## LiSrIn$_{3}$P$_{4}$ in P-43m, No. 215
DFT (PBEsol) results
mean electron mass: 0.05 m_e

## HfGeSi$_{2}$N$_{4}$O$_{2}$ in P1, No. 1, cell parameters taken from TiGeSi$_{2}$N$_{4}$O$_{2}$
LAK results
mean electron mass: 0.48 m_e

## cesium platinum iodide (Cs$_{2}$PtI$_{6}$) in Fm-3m, No. 225, under biaxial strain of +2.4% in the (111) plane, other dimensions fixed
DFT (PBEsol) results
mean electron mass: 0.37 m_e

## beta-Si3N4 in P63/m
DFT (PBE) results
mean electron mass: 0.50 m_e
lab value: Si3N4 (amorphous): electron mass = 0.5 m_e (film, approximate value)

## geikielite (MgTiO3) in R-3
DFT (r2SCAN) results
remark: doubtful
mean electron mass: 3.71 m_e

## tungsten triselenide (WSe$_{3}$) in P-42$_{1}$m, No. 113
DFT (PBE) results
mean electron mass: 2.06 m_e

## Hf2SnSiO8 in I-4m2, -3% biaxial strain in the (001) plane
DFT (LDA) results
mean electron mass: 0.60 m_e

## CdZnSSe in P3m1, No. 156
DFT (PBEsol) results
mean electron mass: 0.10 m_e

## Ag3SI in R3
r2SCAN+D4 results
mean electron mass: 0.20 m_e

## MgPbSe$_{2}$ in P3m1, No. 156
GLLB-SC results
mean electron mass: 0.46 m_e

## SrCaTiSnO$_{6}$ in Pmmm, No. 47, under an applied pressure of 2.5 GPa
DFT (PBE) results
remark: doubtful
mean electron mass: 1.83 m_e

## Sc$_{3}$AlIn$_{2}$N$_{6}$ in P31m, No. 157, cell parameters taken from Ga$_{3}$AlIn$_{2}$N$_{6}$
DFT (r2SCAN) results
mean electron mass: 0.30 m_e

## lanthanum scandate (LaScO$_{3}$) in P3m1, No. 156, under an applied pressure of 4 GPa
DFT (r2SCAN) results
mean electron mass: 1.05 m_e

## TlPbI3 in Pm-3m
rVV10 results
mean electron mass: 0.16 m_e

## chalcopyrite AgGaSe2 in I-42d, on the lattice of NaGaSe2
DFT (r2SCAN) results
mean electron mass: 0.09 m_e

## ordered AlSb$_{0.25}$As$_{0.75}$ in P3m1, No. 156
DFT (LDA) results
mean electron mass: 0.15 m_e

## ScGa2BP4 in Pm, at 4 GPa
RPBE results
mean electron mass: 0.52 m_e

## GeInSb3S7 in P3m1
optB86b-vdW results
mean electron mass: 0.24 m_e

## LiYSe$_{2}$ in R-3m, No. 166
DFT (PBEsol) results
mean electron mass: 0.40 m_e

## BaCaHf$_{2}$O$_{6}$ in P4/mmm, No. 123
DFT (PBEsol) results
mean electron mass: 0.47 m_e

## Se5S in P1, +2% uniaxial strain along [001], other dimensions held
GLLB-SC results
mean electron mass: 0.29 m_e

## Cs2CdSnBr5Cl in Amm2
DFT (PBEsol) results
mean electron mass: 0.28 m_e

## STO (SrTiO$_{3}$) in R3m, No. 160, cell parameters taken from BaTiO$_{3}$
DFT (PBEsol) results
mean electron mass: 1.43 m_e
lab value: SrTiO3 (Pm-3m): electron mass = 1.8 mₑ (roughly, a density-of-states mass, at light doping, below 9 K, from the electronic specific heat, on Nb-doped single crystals)

## Hg$_{11}$Ga$_{4}$P$_{4}$Cl$_{16}$ in C2/m, No. 12, -2% [001] uniaxial strain
r2SCAN+D4 results
mean electron mass: 0.67 m_e

## CeOSe in F-43m, No. 216
DFT (PBEsol) results
remark: doubtful
mean electron mass: 3.89 m_e

## CrMo$_{3}$O$_{12}$ in Pm, No. 6
rev-vdW-DF2 results
mean electron mass: 1.45 m_e

## ordered Sc$_{0.625}$In$_{0.375}$N in Pmm2, No. 25, +2.4% [010] uniaxial strain
PW91 results
mean electron mass: 0.32 m_e

## LaYIn$_{2}$O$_{6}$ in P3m1, No. 156, under an applied pressure of 9 GPa
DFT (LDA) results
mean electron mass: 0.33 m_e

## Zr$_{11}$VO$_{24}$ in Pmm2, No. 25, under biaxial strain of +3% in the (001) plane, other dimensions fixed
DFT (PBE) results
remark: doubtful: the gap is so narrow that the bands may be inverted
mean electron mass: 3.06 m_e

## CsNaO$_{8}$I$_{2}$ in R-3m, No. 166
mBJ results
mean electron mass: 1.02 m_e

## ordered Sc$_{0.375}$Al$_{0.625}$N in Cm, No. 8, cell parameters taken from Ga$_{3}$Al$_{5}$N$_{8}$
DFT (PBEsol) results
mean electron mass: 1.00 m_e

## ordered AlP$_{0.5}$As$_{0.5}$ in R3m, No. 160, -1.5% [0001] uniaxial strain
PBE+D3(BJ) results
mean electron mass: 0.33 m_e